CaNbGe in I4/mmm by PBEsol => cell volume per atom 21.3 Å3/atom
Rb$_{2}$OsO$_{4}$ in I-42m, (101) facet, d$_{slab}$ = 10.2 Å by HSE06 => calculated E$_{g}$ 2.50 eV
NaBH$_{3}$ in P-1 by PBEsol (remark: without LO-TO splitting) => top zone-centre optical mode 2250 1/cm
Zr$_{4}$RuPd in P4/mmm, neutral Zr vacancy defect ($\mathrm{Vac_{Zr}}$) (13-fold site), 24-atom simulation cell by HSE06 => average DOS within approximately ±0.4 eV of the Fermi level 0.759 states/eV per atom
CoCu in P4/nmm by PBEsol => average DOS within approximately ±0.2 eV of the Fermi level 0.942 states/eV per atom, spin polarization around the Fermi energy -67.15 %, G$_{VRH}$ 80.38 GPa, E$_{Hill}$ 211.4 GPa, elastic constant C$_{11}$ 256.6 GPa, elastic constant C$_{12}$ 147.8 GPa
HfPt$_{3}$Se$_{6}$Te$_{2}$ in P3m1, neutral Pt on the Te site ($\mathrm{Pt_{Te}}$) (site 1 of 2), 36-atom simulation cell by rVV10 => average DOS within approximately ±0.4 eV of the Fermi level 0.271 states/eV per atom
MgNiIn in Pnma, (100) facet, d$_{slab}$ = 8.5 Å by LDA (remark: doubtful: it includes the strain energy of another functional's geometry) => surface energy γ 1.43 J m⁻²
Mg$_{2}$HgZn$_{2}$Te$_{5}$ in Imm2, neutral Te vacancy defect ($\mathrm{Vac_{Te}}$) (next to 2 Hg and 2 Zn), 30 atoms per supercell, pure elements as reference by PBEsol => E$_{f}$ 1.76 eV
WAl$_{3}$ in Pmm2, neutral Al vacancy defect ($\mathrm{Vac_{Al}}$) (site 2 of 3), 32-atom simulation cell by PBEsol => average DOS within approximately ±0.4 eV of the Fermi level 0.364 states/eV per atom
ScRhCu$_{4}$ in F-43m, neutral Sc on the Rh site ($\mathrm{Sc_{Rh}}$), 24 atoms per supercell, pure elements as reference by MS-B86bl (remark: doubtful: it includes the strain energy of another functional's geometry) => E$_{f}$ 0.22 eV
MnAu$_{3}$, film with its surfaces parallel to the (100) planes, about 8 Å thick, with silver in place of the outermost gold by HSE12s => calculated E$_{g}$ 0.00 eV
MoPt$_{2}$ in Cmcm by r2SCAN+rVV10 => average DOS within approximately ±0.4 eV of the Fermi level 0.541 states/eV per atom
HfCo$_{6}$Si$_{6}$ in P6/mmm by r2SCAN+rVV10 => cell volume per atom 11.6 Å3/atom
LaHCl$_{2}$ in R3m by HSE06+D3(BJ) => calculated largest energy gap near the Fermi level 5.647 eV, calculated energy gap between occupied and unoccupied states 5.647 eV
HfSn$_{3}$S$_{3}$Se$_{5}$ in P3m1, neutral Se vacancy defect ($\mathrm{Vac_{Se}}$) (site 3 of 5), 36 atoms per supercell, pure elements as reference by optB88-vdW (remark: doubtful: it includes the strain energy of another functional's geometry) => E$_{f}$ 0.92 eV
Cu$_{4}$CdHgSn$_{2}$Te$_{8}$ in Amm2 by HSE06 => calculated E$_{g}$ 0.42 eV
SnSi$_{3}$CGe$_{3}$ in R3m, Sn-site In ($\mathrm{In_{Sn}}$), 1 in every 4 substituted by r²SCAN => ΔE$_{sub}$ -0.11 eV
MnCo$_{3}$Ga$_{4}$ in P4/mmm by PBEsol => ΔH$_{f}$ -0.28 eV/atom
Au$_{2}$In in I4/mcm, (101) facet, d$_{slab}$ = 13.6 Å by r2SCAN+D3(BJ)-ATM => work function 4.61 eV
Rb$_{2}$HgO$_{2}$ in I4/mmm by r²SCAN => cell volume per atom 24.4 Å3/atom [experimental value: volume = 24.20 Å³/atom (diffraction)]
Co$_{3}$Si in P6$_{3}$/mmc, Si-site As ($\mathrm{As_{Si}}$), 1 in every 6 substituted by r2SCAN-L (remark: doubtful: the cells may be in different spin or electronic states, so their differences needn't come from the stated change) => ΔE$_{sub}$ 1.22 eV
LaTiGe$_{3}$ in P6$_{3}$/mmc, La-site Gd ($\mathrm{Gd_{La}}$), 1 in every 6 substituted by SevenNet-0 (machine-learned potential) => ΔE$_{sub}$ 0.47 eV
Y$_{5}$Sc$_{4}$In$_{4}$ in I4/m by PBEsol => lowest zone-centre optic mode frequency (negative when imaginary) 43.82 1/cm
NaCl-type stannous selenide, Sn-site Y ($\mathrm{Y_{Sn}}$), 1 in every 16 substituted by r2SCAN+SOC => calculated energy gap between occupied and unoccupied states 0.000 eV
MgRhGa in P31m by r²SCAN => lattice parameter along the a axis 6.531 angstrom, c 3.936 angstrom
TiSn$_{3}$S$_{8}$ in P2/m, nanosheet, layer number N = 1 by r2SCAN+D3(BJ) => electron effective mass 0.45 m₀
HfIr$_{4}$Al$_{3}$ in P4/mmm by PBEsol => average DOS within approximately ±0.4 eV of the Fermi level 0.272 states/eV per atom
Sr$_{3}$FeN$_{3}$ in P6$_{3}$/m, neutral Fe vacancy defect ($\mathrm{Vac_{Fe}}$), 28 atoms per supercell, pure elements as reference by WC (remark: doubtful: it includes the strain energy of another functional's geometry) => E$_{f}$ 4.48 eV
hexalithium uranate in R-3m by HSE06 => lattice parameter along the a axis 8.342 angstrom, c 7.338 angstrom, density ρ 4.231 g/cm³, average nearest-neighbor distance ⟨d$_{NN}$⟩ 1.949 angstrom, shortest interatomic distance d$_{min}$ 1.939 angstrom [experimental value: a = 8.338, c = 7.352 Å (diffraction)]
WMoS$_{3}$Se in Pmc2$_{1}$, S-site Cl ($\mathrm{Cl_{S}}$) (site 3 of 3), 1 in every 12 substituted by rVV10 => ΔE$_{sub}$ 1.09 eV
MgLa$_{2}$Cu$_{4}$Si$_{3}$ in C222 by LDA => average DOS within approximately ±0.4 eV of the Fermi level 0.444 states/eV per atom
K$_{2}$VBr$_{6}$ in Fm-3m by HSE06 => maximum site-projected spin moment 1.144 μ_B